Simulation summary

crystal	symmetry	functional	C33 [GPa]	C44 [GPa]	C66 [GPa]	experiment
tetragonal CsPb2Br5	-	r2SCAN meta-GGA	15.5	8.7	15.6	-
zinc-blende cuprous chloride	F-43m, #216	AM05	66.8	18.0	18.0	C44 13.6 GPa (nantokite)
dimolybdenum nitride	I41/amd, #141	HSE06+D3	494	63.9	189	-
Ta4AlC3	P63/mmc	revTPSS	393	187	154	-
barium hexaboride	Pm-3m, #221	vdW-DF2	354	106	106	-
coulsonite (FeV2O4)	-	B3LYP	232	84.8	84.8	-
rhodochrosite (MnCO3)	R-3c	vdW-DF-cx	119	40.7	59.0	C33 133 GPa (Brillouin scattering), C44 44.5 GPa (Brillouin scattering), C66 66 GPa (Brillouin scattering)
BIBO (BiBO)	-	r2SCAN meta-GGA	132	14.4	72.8	-
titanium tin carbide MAX phase	-	rev-vdW-DF2	270	100	92.2	-
cubic scandium(III) oxide	Ia-3, #206	PBE0	293	94.9	94.9	-
hcp hafnium	P63/mmc, #194	r2SCAN+D3	208	61.5	61.3	C33 196.9 GPa (single crystal, 298 K), C44 55.7 GPa (hcp, 298 K), C66 52 GPa (hcp, single crystal, 298 K, contains 4.1 mass% Zr)
zinc-blende mercuric telluride	-	B3LYP	44.7	20.5	20.5	C44 20.4 GPa (single crystal, 290 K)
zinc-blende cadmium telluride	F-43m, #216	optB88-vdW	47.2	17.6	17.6	C44 19.5 GPa
rock-salt ytterbium monoselenide	Fm-3m, #225	r2SCAN meta-GGA	151	32.7	32.7	-
rock-salt rubidium iodide	-	revPBE+D3	27.1	2.1	2.1	C44 2.8 GPa (rock-salt)
CaPtO3	Cmcm	r2SCAN+D3	344	75.0	98.8	-